{"formula": "rhombohedral AsInTe₃", "sg": "R3m", "xc": "HSE06", "remark": "without spin-orbit coupling", "calculated band gap [eV]": 0.17}
{"formula": "trigonal intermetallic Hf₁₅Ti₁₆FeAl₁₆", "sg": "P3̄m1", "xc": "r²SCAN", "calculated band gap [eV]": 0.00}
{"formula": "cubic zinc scandium oxide ZnSc₂O₄", "sg": "Fd3̄m", "xc": "LDA", "calculated band gap [eV]": 3.02}
{"formula": "tetragonal barium gallium iodide Ba₅GaI₄", "sg": "I4/m", "xc": "r2SCAN+rVV10", "calculated band gap [eV]": 0.00}
{"formula": "orthorhombic AsCdGeP", "sg": "I2₁2₁2₁", "xc": "DD-r2SCANH with spin-orbit coupling", "calculated band gap [eV]": 1.00}
{"formula": "Pb2Se5", "sg": "P1", "xc": "HSE06", "calculated band gap [eV]": 0.71}
{"formula": "defect chalcopyrite Ga₂Te₄Zn", "xc": "an optimally tuned hybrid with spin-orbit coupling", "calculated band gap [eV]": 1.70, "expt.": "band gap = 1.35 eV (defect chalcopyrite, 298 K)"}
{"formula": "monoclinic intermetallic K₂Pt₂Sn", "sg": "C2/c", "xc": "r2SCAN+rVV10", "calculated band gap [eV]": 0.00}
{"formula": "orthorhombic cesium dysprosium zinc telluride CsDyZnTe₃", "sg": "Cmcm", "xc": "HSE06", "remark": "4f levels left out", "calculated band gap [eV]": 2.06, "expt.": "band gap = 2.12 eV (orthorhombic, approximate)"}
{"formula": "AlB2-type TiB2", "sg": "P6/mmm", "xc": "r²SCAN", "calculated band gap [eV]": 0.00, "expt.": "band gap = 0 eV (a metal, no gap)"}
{"formula": "rhombohedral zinc beryllium sulfide Zn₃BeS₄", "sg": "R3m", "xc": "DD-r2SCANH with spin-orbit coupling", "calculated band gap [eV]": 4.43}
{"formula": "tetragonal cesium mercury sulfide Cs₂Hg₆S₇", "sg": "P4₂nm", "xc": "r2SCAN+rVV10", "calculated band gap [eV]": 0.97, "expt.": "band gap = 1.63 eV (single crystal, direct, undoped)"}
{"formula": "rhombohedral B₂CaGeO₆", "sg": "R3̄", "xc": "DD-RSH-CAM with spin-orbit coupling", "calculated band gap [eV]": 8.96}
{"formula": "cubic calcium fluoride CaF₂", "sg": "Fm3̄m", "xc": "HSE06", "calculated band gap [eV]": 9.54, "expt.": "band gap = 11.8 eV"}
{"formula": "monoclinic Bi₂₄Sb₇Te₄₈Ti", "sg": "Cm", "xc": "r2SCAN+rVV10", "calculated band gap [eV]": 0.42}
{"formula": "orthorhombic gallium aluminum nitride Ga₂AlN₃", "sg": "Imm2", "xc": "r2SCAN+rVV10", "calculated band gap [eV]": 2.94, "expt.": "Ga2AlN3 (alloy, P63mc): band gap = 4.09 eV (film, photoluminescence peak)"}
{"formula": "monoclinic zinc arsenide ZnAs₂", "sg": "P2₁/c", "xc": "HSE06", "calculated band gap [eV]": 0.90, "expt.": "band gap = 1.05 eV (a direct gap, at an unstated temperature, from exciton absorption spectra)"}
{"formula": "cubic NSc", "xc": "r2SCANh", "calculated band gap [eV]": 0.91, "expt.": "band gap = 0.9 eV"}
{"formula": "orthorhombic potassium copper tantalum selenide K₂CuTaSe₄", "sg": "Fddd", "xc": "DD-RSH-CAM with spin-orbit coupling", "calculated band gap [eV]": 3.75}
{"formula": "triclinic potassium molybdenum oxide K₂Mo₂O₇", "sg": "P1̄", "xc": "r2SCAN+rVV10", "calculated band gap [eV]": 3.72}
{"formula": "orthorhombic lithium strontium iodide Li₂SrI₄", "sg": "Cmmm", "xc": "HSE06", "calculated band gap [eV]": 4.67}
{"formula": "cubic cadmium aluminum selenide CdAl₂Se₄", "sg": "Fd3̄m", "xc": "HSE06", "calculated band gap [eV]": 2.47, "expt.": "CdAl2Se4 (I-4): band gap = 3.08 eV (13 K, optical energy gap)"}
{"formula": "rhombohedral magnesium tin oxide MgSn₂O₃", "sg": "R3̄", "xc": "DD-RSH-CAM with spin-orbit coupling", "calculated band gap [eV]": 2.40}
{"formula": "CaNbO4", "sg": "Imma", "xc": "HSE06", "calculated band gap [eV]": 3.04}